First-principles data

Formula & Space group & Case & Method & Remark & Result & experiment \\
\hline
orthorhombic SrB$_2$Se$_4$ & Cccm, #66 & - & mBJ & doubtful & hole mass (harmonic mean over directions) 0.700 m_e & - \\
tetragonal Sc$_3$Zr & P4/mmm, #123 & - & r2SCAN & doubtful & resistivity times mean free path, ρλ (along c) 15.07 10⁻¹⁶ Ω m² & - \\
tetragonal MgHf$_2$Ir$_3$ & P4/mmm, #123 & - & r2SCAN & - & volume 16.7 Å³/atom & - \\
chalcopyrite CdSnSb$_2$ & - & - & PET-OMAD-S (machine-learned potential) & - & elastic constant C44 27.68 GPa; Poisson's ratio (Hill average) 0.296; longitudinal speed of sound in a polycrystal 3.563 km/s; transverse speed of sound in a polycrystal 1.919 km/s; elastic Debye temperature 196.4 K & - \\
tetragonal BeCu$_2$Br$_4$ & I$\bar{4}$2m, #121 & - & GFN1-xTB (tight binding) & - & hole mass (harmonic mean over directions) 2.763 m_e; shear modulus (Hill average) 10.26 GPa; Young's modulus (Hill average) 27.15 GPa; elastic constant C11 31.82 GPa; elastic constant C12 18.19 GPa; elastic constant C13 23.80 GPa & - \\
monoclinic BaSnHgO$_2$Cl$_2$ & Cm, #8 & - & PBEsol & doubtful & hole mass (harmonic mean over directions) 1.637 m_e & - \\
HfNb3CN3 & Amm2 & - & r2SCAN & - & volume 11.2 Å³/atom & - \\
Al2O3 & R-3 & - & r2SCAN & - & shear modulus (Hill average) 143.3 GPa; Young's modulus (Hill average) 351.0 GPa; elastic constant C11 497.0 GPa; elastic constant C12 135.1 GPa; elastic constant C13 78.03 GPa & Al2O3 (R-3c): shear modulus = 163.2 GPa (295 K, Voigt-Reuss-Hill average of measured elastic constants); Al2O3 (phase not stated): Young's modulus = 380 GPa (fibre) \\
monoclinic GaSBr & C2/m, #12 & fixed AlSBr cell & BEEF-vdW & - & computed band gap 2.31 eV & - \\
anatase TiO$_2$ & I4$_1$/amd, #141 & uniaxial strain ε = -0.8% along [001] & GFN1-xTB (tight binding) & - & lowest optical phonon at the zone centre (negative if imaginary) -57.52 cm⁻¹ & - \\
Sc6In2O & Fm-3m & - & PBEsol & - & Poisson's ratio (Hill average) 0.264; longitudinal speed of sound in a polycrystal 5.443 km/s; transverse speed of sound in a polycrystal 3.083 km/s; elastic Debye temperature 379.4 K & - \\
orthorhombic Ca$_2$AgAu$_5$Ga$_4$ & Immm, #71 & - & PBEsol & - & density of states within about 0.4 eV of the Fermi level 0.345 states/eV per atom; shear modulus (Hill average) 33.52 GPa; Young's modulus (Hill average) 90.00 GPa; highest zone-centre vibration of the computed cell 233.2 cm⁻¹; energy of mixing from CaAg3Ga2 and CaAu3Ga2 in the Cmmm structure -10.56 meV/atom; Poisson's ratio (Hill average) 0.343 & - \\
orthorhombic Si$_2$Ge$_3$C & Imm2, #44 & at p = 5 GPa & r2SCAN & - & volume 17.1 Å³/atom & - \\
tetragonal LiCuHgPbTe$_4$ & I$\bar{4}$, #82 & - & PBEsol & - & bulk modulus 35 GPa & - \\
tetragonal Zr$_2$Ta$_2$Pt & I4/mmm, #139 & - & TM & - & density of states within about 0.2 eV of the Fermi level 0.945 states/eV per atom & - \\
rhombohedral LaAgGa$_2$ & R$\bar{3}$m, #166 & - & vdW-DF2 & - & volume 25.1 Å³/atom & - \\
Li2SrPbAs2 & P-3m1 & - & PBEsol & - & computed smallest direct gap 0.426 eV & - \\
WCu5 & P-62m & - & r2SCAN & - & volume 12.2 Å³/atom & - \\
HgCd3Se2Te2 & Amm2 & - & r2SCAN & - & electron effective mass 0.05 m_e & - \\
tetragonal TiIrRhSn & I$\bar{4}$m2, #119 & - & MS0 & - & computed band gap 0.00 eV & - \\
rhombohedral MgPb$_4$S$_5$ & R3m, #160 & - & LDA & - & electron effective mass 0.84 m_e & - \\
KLa2NbO6 & C2/m & - & HSE06 & - & lattice constant a 12.74 Å; lattice constant b 5.779 Å; lattice constant c 8.904 Å; density 5.333 g/cm³; mean distance to the nearest neighbour 2.122 Å; β of the conventional cell 106.1 ° & - \\
wurtzite MgO & P63mc & - & HSE06 & - & computed band gap 5.18 eV & MgO (Fm-3m): band gap = 7.8 eV \\
Si2ZrTiO8 & Cmm2 & - & HSE06 & - & density 4.679 g/cm³; mean distance to the nearest neighbour 1.812 Å; lattice constant a 6.178 Å; lattice constant b 6.345 Å; lattice constant c 5.852 Å; mean distance from the Si site to its 6 nearest neighbours 1.811 Å & - \\